First-principles data

When cubic ordered SrHf0.5Ti0.5O3 (#225) (+1.6% biaxial strain parallel to (111)) is calculated with GGA-PBE, the volume is 13.4 A^3/atom.
We ran PET-MAD-S 1.6+D3(BJ) (machine-learned potential) on monoclinic ordered Zr0.5Ti0.5O2 (#12) (-1% biaxial strain parallel to (001)) and found that its volume is 12.6 A^3/atom.
When Hf3TiN4 (Pm-3m) (-1.2% uniaxial strain along [111]) is calculated with GGA-PBEsol, the volume is 10.9 A^3/atom.
In experiments on unstrained BaNiS2 (P4/nmm), the volume is 21.82 Å³/atom (diffraction). When tetragonal BaNiS2 (#129) (under uniaxial strain of -2% in the [110] direction) is calculated with GGA-PBEsol, the volume is 20.4 A^3/atom.
When Zn2Ga3AlO8 (R-3m) (-0.75% biaxial strain in the (0001) plane) is calculated with PET-OMat-S+D3(BJ) (machine-learned potential), the volume is 10.3 A^3/atom.
We ran GFN1-xTB (tight binding) on In2Al4As4BiP (P3m1) and found that its volume is 24.8 A^3/atom.
We ran r2SCAN meta-GGA on trigonal ordered GaAs0.875P0.125 (#156) (-2.4% biaxial strain parallel to (0001)) and found that its volume is 21.5 A^3/atom.
We ran r2SCAN meta-GGA on tetragonal W2MoGe3Si3 (#107) and found that its volume is 14.2 A^3/atom.